DFT results

Q: What does PET-MAD-S 1.6 (machine-learned potential) give for Ca2NF [Fd-3m]?
A: The formation energy is -2.3 eV per atom.

Task: estimate the DFT (LDA) result for TiSe2 [R-3m] (remark: doubtful: it includes the strain energy of another functional's geometry).
Answer: formation energy -1.1 eV per atom

Task: estimate the LDA+SOC result for Hf2Cu2GeSiBiSb [I212121] (remark: doubtful: it includes the strain energy of another functional's geometry).
Answer: formation energy -0.2 eV per atom

Q: What does PET-MAD-S 1.6 (machine-learned potential) give for AlIn3As2Sb2 [P3m1]?
A: The formation energy is -0.3 eV per atom.

Q: What does vdW-DF-cx give for SnNiAuIn [C2/m] (remark: doubtful: it includes the strain energy of another functional's geometry)?
A: The formation energy is -0.1 eV per atom.

Task: estimate the DFT (LDA) result for ScYN2 [Pmmm] (remark: doubtful: it includes the strain energy of another functional's geometry).
Answer: formation energy -2.1 eV per atom

Q: What does PBEsol+D3(BJ) give for AlS [C2/m] (remark: doubtful: it includes the strain energy of another functional's geometry)?
A: The formation energy is -0.9 eV per atom.

Task: estimate the MACE-MPA-0 (machine-learned potential) result for Zn3Co2La4 [P2/m].
Answer: formation energy -0.3 eV per atom

Task: estimate the r2SCAN-L result for CdMg5Ir8Si2 [Amm2] (remark: doubtful: it includes the strain energy of another functional's geometry).
Answer: formation energy -0.4 eV per atom

Q: What does PET-MAD-S 1.6+D3(BJ) (machine-learned potential) give for VNb3S10 [Pm]?
A: The formation energy is -0.8 eV per atom.

Q: What does DFT-PBEsol give for Al2CuO4 spinel?
A: The formation energy is -2.4 eV per atom.
As measured, it has a formation enthalpy of -1824 kJ/mol, or -2.701 eV/atom (powder, DSC of the reaction with CO).

Task: estimate the DFT-r2SCAN result for Zr3Ni4Ge4 [Immm].
Answer: formation energy -0.8 eV per atom

Task: estimate the DFT-PBEsol result for Ni5Cu4 [I4/mmm].
Answer: formation energy 0.0 eV per atom

Task: estimate the r2SCAN-L result for ZrCo2Ge2 [I4/mmm] (remark: doubtful: it includes the strain energy of another functional's geometry).
Answer: formation energy -0.4 eV per atom

Q: What does r2SCAN+SOC give for Pt2Ir2La2P3 [I-4m2] (remark: doubtful: it includes the strain energy of another functional's geometry)?
A: The formation energy is -1.2 eV per atom.

Task: estimate the DFT-r2SCAN result for GaGe3C3N [Pm].
Answer: formation energy 0.1 eV per atom

Task: estimate the DFT-r2SCAN result for CoBaGe [P4/nmm].
Answer: formation energy -0.3 eV per atom

Q: What does MACE-MPA-0 (machine-learned potential) give for Ca4Ru2CoIrSn8 [Cm]?
A: The formation energy is -0.4 eV per atom.

Q: What does DFT-PBEsol give for Zr3HfN4 [C2/m]?
A: The formation energy is -2.0 eV per atom.

Task: estimate the DFT-PBEsol result for SnHfO4 [Pnc2].
Answer: formation energy -2.7 eV per atom

Q: What does r2SCAN+D3(BJ)-ATM give for Ir2TiScLa [I-4m2]?
A: The formation energy is -0.8 eV per atom.

Task: estimate the DFT-PBEsol result for Al3W6Nb2Ta [Immm].
Answer: formation energy 0.1 eV per atom

Task: estimate the DFT-HSE06 result for mullite-type Al4Bi2O9 (remark: doubtful: it includes the strain energy of another functional's geometry).
Answer: formation energy -2.5 eV per atom

Task: estimate the DFT-r2SCAN result for Sn2Zn4Sc3 [P-62m].
Answer: formation energy -0.5 eV per atom

Task: estimate the vdW-DF3-opt2 result for a 2D form of TaHfSe [P4/nmm] (1 ML) (remark: doubtful: it includes the strain energy of another functional's geometry).
Answer: formation energy -0.7 eV per atom

Q: What does r2SCAN+SOC give for BiAu2Sr2 [P4/mbm]?
A: The formation energy is -0.8 eV per atom.

Q: What does AM05 give for Zn3AuPd2 [P4/mmm] (remark: doubtful: it includes the strain energy of another functional's geometry)?
A: The formation energy is -0.4 eV per atom.

Q: What does DFT-PBEsol give for Ag8Rh [I4/mmm]?
A: The formation energy is 0.1 eV per atom.

Q: What does DFT-PBEsol give for CaLaGaS4 [P21/m]?
A: The formation energy is -1.6 eV per atom.

Q: What does SevenNet-l3i5 (machine-learned potential) give for GaAl3Sb4O16 [C2]?
A: The formation energy is -1.9 eV per atom.

Q: What does DFT-HSE06 give for HgZn2Se3 [Cc]?
A: The formation energy is -0.7 eV per atom.

Task: estimate the DFT-r2SCAN result for Mn3VTe8 [R-3m] (remark: doubtful: it includes the strain energy of another functional's geometry).
Answer: formation energy -0.4 eV per atom